HSE06 gives BaSrZr₂O₆ (R3m) a calculated bandgap energy of 4.9 eV. PW91 predicts that YNbO₄ (P2/c) has a calculated bandgap energy of 3.4 eV. Experiment gives YNbO4 (monoclinic fergusonite, C2/c) a band gap of 4.56 eV (powder, 300 K, diffuse reflectance). PBEsol gives 2H-YCuO₂ a calculated bandgap energy of 2.6 eV. When YCuO2 (phase not stated) is measured, the optical gap is 3.5 eV. B3PW91 gives CdI2-type HfSe₂ (-0.8% (0001) biaxial strain) a calculated bandgap energy of 1.3 eV. Experiment gives HfSe2 (P-3m1) a band gap of 1.13 eV (n-type).